DFT results

A sheet of MoSe2 (+2% uniaxial strain in its plane, at right angles to a shortest lattice vector) was studied in Stillinger-Weber (force field), where its wavenumber of the lowest-lying optical phonon at the Brillouin zone centre (negative if imaginary) equals 166.2 cm^-1.
VTi3Si4 in Pmmm was studied in PET-OMAD-S (machine-learned potential), where its formation energy equals -0.55 eV per atom.
Within PET-MAD-S 1.6 (machine-learned potential), Na4PNF2 in P3m1, #156 is found to have a wavenumber of the lowest-lying optical phonon at the Brillouin zone centre (negative if imaginary) of 16.92 cm^-1.
Ba2FeTaO6 in P4/mmm, #123 was studied in revPBE (remark: not the ground state), where its magnetization M equals 0.42 μ_B/atom.
Within PBE, ordered LiTa0.5Nb0.5O3 in R3, #146 is found to have a calculated energy gap of 3.55 eV.
Within MACE-MPA-0 (machine-learned potential), ordered Mo5Ge1.5Si1.5 in Fmm2, #42 (uniaxial [100] strain of -2.4%, laterally clamped) is found to have a strain energy of 9.672 meV atom⁻¹ and a σ_uniaxial (tensile > 0) of -9.318 GPa.
InGaScAlO6 in Cm, #8 (+1.5% biaxial strain parallel to (001)) was studied in PBEsol, where its calculated Eg^dir equals 2.491 eV.
FeCoPdNi in Pmm2, #25 (same cell size and shape as FePtPdNi) was studied in PBE, where its magnetization M equals 1.44 μ_B/atom. As measured, unstrained FeCoPdNi (alloy, Fm-3m) has a saturation moment per atom of 1.453 μB (50 K, isothermal magnetization).
Within LDA, Hf2NbCr2N5 in R3m, #160 (-3% biaxial strain parallel to (0001)) is found to have a lattice constant a of 2.974 Å, a cell parameter along the c axis of 37.08 Å, a density of 10.94 g/cm^3, an average nearest-neighbor distance ⟨dNN⟩ of 2.092 Å, a shortest Hf–neighbor distance in the first coordination shell of 2.170 Å and a largest Hf–ligand distance in the first coordination shell of 2.197 Å.
Ga3Al3As2PSb3 in P31c, #159 was studied in LDA (remark: doubtful: it includes the strain energy of another functional's geometry), where its formation energy equals -0.24 eV per atom.
Within PBEsol, Mn3AlC in Pm-3m, #221 is found to have a density of 6.378 g/cm^3, an average nearest-neighbor distance ⟨dNN⟩ of 2.035 Å, a lattice constant a of 3.758 Å and a mean distance between the manganese site and the 2 closest atoms of 1.879 Å. As measured, it has a = 3.869 Å (powder, X-ray diffraction).
TiTe2 in Pa-3, #205 was studied in PBEsol, where its density of states N(E) averaged over approximately EF ± 0.4 eV equals 1.295 states/eV per atom, its spin polarization near the Fermi level equals 14.30 % and its largest local spin magnetic moment μ_spin equals 0.191 Bohr magnetons.
Within PBE+D3(BJ), Hf3V2Te10 in P-3m1 is found to have a volume of 26.4 A^3/atom.
Within PET-MAD-S 1.6 (machine-learned potential), Pt4Bi7Sb in R3, #146 (remark: without LO-TO splitting) is found to have a highest Γ-point phonon frequency of 152 cm^-1.
Hf2TiVO8 in C2/m (-0.8% biaxial strain in the (001) plane) was studied in PBEsol, where its largest local spin magnetic moment μ_spin equals 0.957 Bohr magnetons, its strain energy equals 1.506 meV atom⁻¹ and its average in-plane normal stress (+ tensile, − compressive) equals -2.313 GPa.
ordered Mg0.25Cd0.25Zn0.5Te in Pm, #6 (-1.5% biaxial strain parallel to (001)) was studied in PET-OMAD-S+D3(BJ) (machine-learned potential), where its strain energy equals 3.131 meV atom⁻¹ and its average in-plane normal stress (+ tensile, − compressive) equals -1.123 GPa.